Simulation summary

When cubic double perovskite Ba2BiTaO6 (ε_[111] = +1%, uniaxial) is calculated with r2SCAN, the mean atomic volume is 16 Å³ per atom. We ran revPBE on Pt2Ge in P63/mmc (on the lattice of Co2Ge) and found that its density of electronic states g(E) within roughly 0.2 eV on either side of the Fermi level is 0.416 states/eV per atom. When Pt2PdNiSi4 in Pm (+1.2% (100) biaxial strain) is calculated with PBE, the density of electronic states g(E) within roughly 0.2 eV on either side of the Fermi level is 0.316 states/eV per atom, the energy relative to the unstrained structure is 3.693 meV per atom and the average in-plane normal stress (+ tensile, − compressive) is 3.311 GPa. We ran rev-vdW-DF2 on Ge2PtS4Se2 in P-3m1 and found that its mass per unit volume is 5.699 g/cc, its mean nearest-neighbour distance is 2.468 Å, its lattice parameter a is 3.557 Å, its cell parameter along the c axis is 16.66 Å and its average distance from the Ge site to its 6 nearest neighbors is 2.517 Å. When gamma-GaSe (-2% (0001) biaxial strain) is calculated with r2SCAN+D3(BJ), the mean atomic volume is 24 Å³ per atom. As measured, unstrained GaSe (P63/mmc) has a volume of 24.13 Å³/atom (diffraction). When CTiO4 in F-43m is calculated with PBEsol (remark: doubtful), the hole eff. mass (directional harmonic avg.) is 1.542 m₀. When Ti2VC2N in I4mm is calculated with PBE, the density of electronic states g(E) within roughly 0.2 eV on either side of the Fermi level is 0.426 states/eV per atom. When Hf2Ti2VN5 in C2/m (+1% (001) biaxial strain) is calculated with r2SCAN, the density of electronic states g(E) within roughly 0.2 eV on either side of the Fermi level is 0.351 states/eV per atom, the energy relative to the unstrained structure is 3.618 meV per atom and the average in-plane normal stress (+ tensile, − compressive) is 5.726 GPa. When HgZnAl6 in P4/mmm is calculated with PET-OMat-S (machine-learned potential), the formation energy is 0.1 eV per atom. When Ba2FeNbO6 in P4/mmm (+2% (001) biaxial strain) is calculated with PET-OMat-S (machine-learned potential), the mean atomic volume is 14 Å³ per atom. We ran PBE on HfTiO4 in I-4m2 (shear strain of +0.75% between the [110] and [001] directions) (remark: doubtful: the cells may differ in a second way, such as a distortion that only some of them made, so their differences needn't come from the stated change) and found that its mean nearest-neighbour distance is 1.948 Å and its minimum first-shell distance around O is 1.892 Å. When Pd2Ni2GeSi3 in Pm (+0.75% (001) biaxial strain) is calculated with PBEsol, the longest Ge–X distance (X = first-shell neighbor) is 2.524 Å and the strain perpendicular to the (001) plane is -0.835 %. We ran PBE on Zr2PtCu in P4/mmm (remark: without LO-TO splitting) and found that its highest phonon wavenumber at q = 0 (without LO–TO splitting) is 212 1/cm. When K2W3O9 in P-3m1 is calculated with PET-OMAD-S (machine-learned potential), the frequency of the lowest Γ-point optical mode (negative values denote imaginary frequencies) is 167.6 1/cm. We ran LDA on HfTi2Fe in P4/mmm and found that its formation energy is -0.2 eV per atom. When zinc-blende SiGe is calculated with WC, the mean atomic volume is 21 Å³ per atom. When TaNb3S4Se4 in P3m1 (+2.4% (0001) biaxial strain) is calculated with PBE+D3(BJ), the mean atomic volume is 21 Å³ per atom. When a sheet of WMoSe4 (+2% biaxial strain in its plane) is calculated with GFN1-xTB (tight binding), the energy relative to the unstrained structure is 8.286 meV per atom and the mean in-plane 2D stress (positive = tensile) is 2.014 N/m. When cubic ZrO2 in Fm-3m is calculated with PBE+rVV10L, the hole eff. mass (directional harmonic avg.) is 0.709 m₀. When SnSi5C3Ge3 in P3m1 is calculated with GFN1-xTB (tight binding), the theoretical bandgap is 0.0 eV. We ran HSE06@PBE on PbGeO3 in Cm (ε_[100] = +2%, uniaxial) and found that its theoretical bandgap is 0.7 eV. Experiment gives PbGeO3 (phase not stated) an optical gap of 3.94 eV (powder, nanostructure, flower-like microstructures of nanorods 100-300 nm wide, optical absorption edge). When SiSe2 in I-42d is calculated with LDA, the mean atomic volume is 24 Å³ per atom. In the lab, SiSe2 (Ibam) shows a volume of 28.25 Å³/atom (diffraction). When face-centered cubic Ir is calculated with LDA, the density of electronic states g(E) within roughly 0.2 eV on either side of the Fermi level is 0.886 states/eV per atom, the average band velocity magnitude at EF is 8.170 10⁵ m/s, the G_VRH is 241.6 GPa, the Young's modulus (Voigt–Reuss–Hill average) is 603.8 GPa, the elastic stiffness c11 is 640.4 GPa and the elastic stiffness c12 is 282.2 GPa. Measurements on it find a shear modulus of 209.9 GPa, a Young's modulus of 517 GPa (fcc, 293 K, static), a C11 of 580 GPa (fcc, 298 K) and a C12 of 242 GPa (fcc, 298 K). We ran PBEsol on In2AlSb3 in I-4m2 (in the unit cell of In2GaSb3) and found that its theoretical minimum direct band gap is 0.219 eV.